First-principles data

Within r²SCAN, Fe3B4 (Immm) is found to have a volume of 7.7 Å³/atom.

In experiments on CaAl4O7 (C2/c), the volume is 12.42 Å³/atom (295 K, diffraction). calcium dialuminate (C2/c, #15) was studied in r2SCAN0, where its volume equals 12.2 Å³/atom.

CsSrSiO3(OH) (P21, #4) was studied in r2SCANh, where its volume equals 16.3 Å³/atom.

When TiO2 (P42/mnm) is measured, the volume is 10.41 Å³/atom (diffraction). TiO2-II (Pbcn) was studied in r²SCAN, where its volume equals 10.2 Å³/atom.

Within r²SCAN, Mg8In (C2/m, #12) is found to have a volume of 22.5 Å³/atom.

Within r2SCAN+rVV10, chalcopyrite copper aluminum ditelluride is found to have a volume of 27.1 Å³/atom.

Mn3CoB4 (Pm, #6) was studied in r²SCAN, where its volume equals 8.2 Å³/atom.

Within r2SCAN+U+rVV10, CaCu2O2 (I41/amd, #141) is found to have a volume of 12.7 Å³/atom.

Within r2SCAN+rVV10, CaVOS2 (C2/m, #12) is found to have a volume of 16.0 Å³/atom.

Experimentally, BaClF (P4/nmm) has a volume of 23.56 Å³/atom (diffraction). Within HSE06, matlockite-type barium fluorochloride (P4/nmm, #129) is found to have a volume of 23.6 Å³/atom.

Bi2Sb2Te3 (R-3m, #166) was studied in r2SCAN+rVV10, where its volume equals 33.4 Å³/atom.

Within r²SCAN, Ti2AlB2 (P-6m2, #187) is found to have a volume of 12.0 Å³/atom.